Ca3Fe2CuO6 (space group C2/m) | MS-B86bl | net magnetic moment μ: 0.58 Bohr magnetons per atom
rhombohedral NbCoO3 (space group R-3, rhombohedral) | rVV10+U | net magnetic moment μ: 0.00 Bohr magnetons per atom
tetragonal Cu2PtFe (space group P4mm, tetragonal) | LDA | net magnetic moment μ: 0.72 Bohr magnetons per atom
tetragonal As2CuO4 (space group P4/ncc, tetragonal) | LDA (remark: not the ground state) | net magnetic moment μ: 0.10 Bohr magnetons per atom; vs measured: As2CuO4 (tetragonal trippkeite (schafarzikite type), P42/mbc): saturation moment per atom = 0.15 μB (1.85 K, SQUID magnetization)
tetragonal Fe2Pb2OS2F2 (space group I4/mmm, tetragonal), -3% biaxial strain in (001), no Poisson relaxation | LDA | net magnetic moment μ: 0.72 Bohr magnetons per atom
K2FeGeTe4 (space group I-42m) | PBE0-1/3 | net magnetic moment μ: 0.50 Bohr magnetons per atom
tetragonal Ni2CoFe (space group P4/mmm, tetragonal), ε_biax = +2% in the (001) plane | LDA | net magnetic moment μ: 1.33 Bohr magnetons per atom
cubic InIrFeZr (space group F-43m, cubic), cell parameters taken from TiFeIrIn | LDA | net magnetic moment μ: 0.00 Bohr magnetons per atom
hexagonal PbMnSc (space group P63/mmc, hexagonal) | HSE06 | net magnetic moment μ: 1.51 Bohr magnetons per atom
rhombohedral PtNiF6 (space group R-3, rhombohedral), ε_biax = +1.5% in the (10-10) plane | PBEsol | net magnetic moment μ: 0.25 Bohr magnetons per atom; vs measured: unstrained PtNiF6 (LiSbF6 type, R-3): saturation moment per atom = 0.136 μB (4.2 K, magnetization vs 1/H)
rhombohedral MnSiO3 (space group R-3, rhombohedral) | BLYP | net magnetic moment μ: 0.00 Bohr magnetons per atom
monoclinic GdSbO4 (space group P2/c, monoclinic) | PBEsol+SOC | net magnetic moment μ: 1.16 Bohr magnetons per atom
rhombohedral CrRbS2 (space group R3m, rhombohedral), ε_biax = +2% in the (10-10) plane | HSE06 | net magnetic moment μ: 0.75 Bohr magnetons per atom
L12 Fe3Pt (space group Pm-3m) | r2SCAN+SOC | net magnetic moment μ: 2.33 Bohr magnetons per atom; vs measured: saturation moment per atom = 2.2 μB (Cu3Au (L1_2) type, ordered, extrapolated to 0 K, magnetization)
tetragonal CuCo4Lu5 (space group P4/mmm, tetragonal) | WC | net magnetic moment μ: 0.15 Bohr magnetons per atom
tetragonal Co4LuY3C4 (space group I-42m, tetragonal) | r²SCAN | net magnetic moment μ: 0.35 Bohr magnetons per atom
CrCdGaF6 (space group P312) | TASK | net magnetic moment μ: 0.33 Bohr magnetons per atom
cubic AlCo2Mn (space group Fm-3m, cubic), ε_biax = -1.2% in the (111) plane | AM05 | net magnetic moment μ: 1.00 Bohr magnetons per atom; vs measured: unstrained AlCo2Mn (Fm-3m): saturation moment per atom = 1.01 μB (bulk)
monoclinic NiCo3Fe2 (space group C2/m, monoclinic) | WC | net magnetic moment μ: 1.77 Bohr magnetons per atom
MnBeZn2O4 (space group I-42m) | AM05 | net magnetic moment μ: 0.62 Bohr magnetons per atom
rhombohedral ZrNiF6 (space group R-3m, rhombohedral), cell parameters taken from PdZrF6 | EV93 | net magnetic moment μ: 0.25 Bohr magnetons per atom
Ba2Er2O5 (space group C2/m) | mBEEF | net magnetic moment μ: 0.67 Bohr magnetons per atom
cubic Fe5Hf (space group F-43m, cubic) | r²SCAN | net magnetic moment μ: 1.95 Bohr magnetons per atom
tetragonal CuCo2MnN (space group P4/mmm, tetragonal) | r²SCAN | net magnetic moment μ: 1.32 Bohr magnetons per atom
RuCoAl (space group Cmcm), +1.6% biaxial strain in the (001) plane, other dimensions held | HSE12 | net magnetic moment μ: 0.96 Bohr magnetons per atom
orthorhombic Al2TiMg5 (space group C222, orthorhombic) | PBEsol | net magnetic moment μ: 0.12 Bohr magnetons per atom
cubic AlCu2V (space group Fm-3m, cubic) | LDA (VWN) | net magnetic moment μ: 0.30 Bohr magnetons per atom
LaGd2In (space group P4/mmm) | r²SCAN (remark: not the ground state) | net magnetic moment μ: 3.81 Bohr magnetons per atom
Y2CrN (space group R-3m), -1.5% biaxial strain in the (0001) plane | LDA | net magnetic moment μ: 0.94 Bohr magnetons per atom
cubic MnPt (space group Pm-3m, cubic) | rSCAN (remark: not the ground state) | net magnetic moment μ: 2.34 Bohr magnetons per atom
MnIn (space group P4/mmm) | HSE06 | net magnetic moment μ: 2.15 Bohr magnetons per atom
trigonal V3Ta2TiN6 (space group P3m1, trigonal), cell parameters taken from TiTa2Nb3N6 | HSE06 | net magnetic moment μ: 0.09 Bohr magnetons per atom